Simulation summary

MoNb₂O₈ (space group P1), O self-interstitial | r2SCAN with HSE06 band edges | (-2/0) defect level below the bottom of the conduction band: 1.11 eV
Cr2(SO4)3 (space group R-3), at 600 K | r2SCAN+U | 50% quantile of the κL-weighted phonon frequency distribution for a 100 nm grain size: 76 cm^-1 | 90% quantile of the κL-weighted phonon frequency distribution for a 100 nm grain size: 274 cm^-1
hcp Y (space group P6₃/mmc) | BEEF-vdW | orientation-averaged shear modulus G: 26.7 GPa | tensile modulus (isotropic): 66.4 GPa | ν_iso: 0.243 | elastic stiffness constant C12: 26.8 GPa; vs measured: shear modulus 25.6 GPa (CRC handbook value), Young's modulus 66.1 GPa, Poisson's ratio 0.24 (polycrystal, 298 K), C12 28.5 GPa (hcp, single crystal, 350 K)
TbTl₂KBr₆ (space group R3) | DFT-HSE06 (remark: 4f levels left out) | calculated Eg (with SOC): 4.46 eV | calculated direct band gap with SOC: 4.55 eV